Crystal; Symmetry; System; expt.; Theory; Remark; Result
CrBa2O4; Pnma; -; -; r2SCAN; -; largest atomic spin magnetic moment 1.820 μ_B
MnTe (manganese telluride); Fm-3m; -; MnTe (NiAs type, P63/mmc): ordered moment = 5 μB (for Mn); HSE06; not the ground state; largest atomic spin magnetic moment 4.538 μ_B
Ti3WO8; Cmmm; -; -; PBEsol; -; largest atomic spin magnetic moment 0.011 μ_B
GaCrNi2O5; P6_3/mmc; -; -; r2SCAN; -; largest atomic spin magnetic moment 2.980 μ_B
α-chromia; -; (10-10) in-plane biaxial strain of -2%; unstrained Cr2O3 (corundum, R-3c): ordered moment = 2.76 μB (for Cr, extrapolated to 0 K); r²SCAN+rVV10; -; largest atomic spin magnetic moment 2.779 μ_B
PtEuCl4; Pbcn; -; -; PBE+U; -; largest atomic spin magnetic moment 6.740 μ_B
HfTiNb2O8; I-42m; -; -; PBEsol; doubtful; largest atomic spin magnetic moment 0.703 μ_B
Mn2Ba2Sb2O; P6_3/mmc; at the lattice parameters of Ba2Mn2Bi2O; -; HSEsol; -; largest atomic spin magnetic moment 3.868 μ_B
Fe2S3O9; P6_3/m; -; -; r2SCAN; -; largest atomic spin magnetic moment 4.130 μ_B
2H-barium manganite; P6_3/mmc; external pressure of 1.5 GPa; BaMnO3 (P63/mmc) at ambient pressure: ordered moment = 1.31 μB (for Mn, 1.7 K, neutron powder diffraction); PBE; not the ground state; largest atomic spin magnetic moment 2.803 μ_B
NiO (nickel oxide); R-3m; (0001) in-plane biaxial strain of +1.5%; unstrained NiO (NaCl type, rhombohedrally distorted, R-3m): ordered moment = 1.8 μB (for Ni); PBE; -; "largest atomic spin magnetic moment 1.350 μ_B; E_strain 3.106 meV per atom; avg. in-plane stress (+ = tension) 3.656 GPa"
MoCuLi2NaSe4; P-42m; -; -; HSE06; not the ground state; largest atomic spin magnetic moment 1.506 μ_B
AlFeBi2O6; C2/m; -; -; PBE; doubtful; largest atomic spin magnetic moment 2.164 μ_B
V4CaO9; P4/n; -; -; r2SCAN; -; largest atomic spin magnetic moment 1.050 μ_B
FeGeO3; C2/c; +1.5% biaxial strain in the (001) plane; -; HSE03; -; largest atomic spin magnetic moment 3.451 μ_B
3C-barium ruthenate; -; external pressure of 4 GPa; -; HSEsol; -; largest atomic spin magnetic moment 1.088 μ_B
Ga4CoEu; Cmcm; -; -; PBE+U; -; largest atomic spin magnetic moment 6.680 μ_B
La2FeAlO6; Fm-3m; at 3 GPa; -; PBE; -; largest atomic spin magnetic moment 3.997 μ_B
FeBiLaScO6; R3; (0001) in-plane biaxial strain of +1.6%; -; mBJ; -; largest atomic spin magnetic moment 4.106 μ_B
VFe4C2Si; I4/mcm; -; -; PBE; -; largest atomic spin magnetic moment 0.760 μ_B
MnS (manganese sulfide); I-4m2; (001) in-plane biaxial strain of +2%; unstrained MnS (α, Fm-3m): ordered moment = 5 μB (for Mn, 4.2 K); PBE; -; "largest atomic spin magnetic moment 3.898 μ_B; E_strain 3.175 meV per atom; avg. in-plane stress (+ = tension) 1.246 GPa"
Zn3V3Li4O12; F222; -; -; PBE+U; -; largest atomic spin magnetic moment 0.960 μ_B
MnInAlO4; Imma; -; -; PBE+U; -; largest atomic spin magnetic moment 4.590 μ_B
MnMg2Ba2F10; C2/m; -; -; PBE+U; -; largest atomic spin magnetic moment 4.670 μ_B